Computed values

RhPt [P4/mmm] ((110) in-plane biaxial strain of -1.6%) was studied in CHGNet 0.3.0 (machine-learned potential), where its mean atomic volume equals 14.9 Å3/atom.

ferroelectric LiTaO₃ (uniaxial [112̄0] strain of -0.5%) was studied in DFT (LDA) (remark: doubtful), where its me* equals 0.92 m_e.

GaIn7N8 [Pmm2] was studied in SevenNet-0 (machine-learned potential), where its Hill shear modulus equals 51.47 GPa, its modulus of elasticity (Hill average) equals 134.9 GPa, its isotropic Poisson ratio (VRH) equals 0.310, its Vickers hardness predicted by an empirical model equals 7.772 GPa, its longitudinal sound velocity vl (polycrystalline) equals 5.343 km s⁻¹ and its isotropic aggregate VS equals 2.803 km s⁻¹.

Within rigid-ion Morse (force field), MgZn₄O₅ [R3m] (remark: without LO-TO splitting) is found to have a maximum zone-center phonon frequency (no LO-TO splitting) of 698 cm^-1.

Within DFT-PBEsol, an isolated sheet of P₂Se₃ (+2% in-plane uniaxial strain perpendicular to the shortest lattice vector) is found to have a me* of 0.88 m_e.

wurtzite BN (ε_biax = -3% in the (101̄0) plane, all other strains zero) was studied in DFT-PBE, where its strain energy equals 36.99 meV per atom and its mean biaxial stress (tension positive) equals -34.83 GPa.

Mn₃Co₃S₈ [R3̄m] ((0001) in-plane biaxial strain of +1.2%) was studied in MACE-MPA-0 (machine-learned potential), where its strain energy equals 2.052 meV per atom and its mean biaxial stress (tension positive) equals 1.764 GPa.

θ-Al₂O₃ [C2/m] was studied in CHGNet 0.3.0+D3(BJ) (machine-learned potential), where its mean atomic volume equals 9.4 Å3/atom. When Al2O3 (C2/m) is measured, the volume is 9.37 Å³/atom (diffraction).

Within EAM (force field), FeCo7 [Cmm2] (+2% uniaxial strain along [010]) is found to have a mean atomic volume of 11.3 Å3/atom.

An isolated sheet of Sb₂Te₃ (biaxial in-plane strain ε = -1.5%) was studied in CHGNet 0.3.0 (machine-learned potential) (remark: without LO-TO splitting), where its maximum zone-center phonon frequency (no LO-TO splitting) equals 127 cm^-1.

GaAlN₂ [P4̄m2] was studied in DFT-PBEsol, where its single-crystal elastic constant C33 equals 273.9 GPa and its single-crystal elastic constant C44 equals 164.6 GPa.

NaCl-type MgSe was studied in PBE0, where its calculated minimum direct band gap equals 4.355 eV. Experiment gives MgSe (zincblende, F-43m) a band gap of 4.0 eV.

SnZnHgTe₃ [Imm2] was studied in DFT-PBEsol, where its formation energy equals -0.12 eV/atom.

GaAlP₂ [R3m] (pressurized to 3 GPa) was studied in DFT-PBEsol, where its lowest zone-centre optic mode frequency (negative when imaginary) equals 82.88 cm^-1.

An isolated sheet of W₂Ti₂STe₇ was studied in rev-vdW-DF2, where its electron work function equals 5.04 eV.

Within DFT-r2SCAN, TaVC₂ [P3m1] (remark: doubtful) is found to have a mean atomic volume of 12.5 Å3/atom.